compound  space group  functional  V/N [Å³/atom]  experiment
AlF3  Pm-3m  GGA-PBEsol  11.7  AlF3 (R-3c): volume 10.90 Å³/atom (diffraction)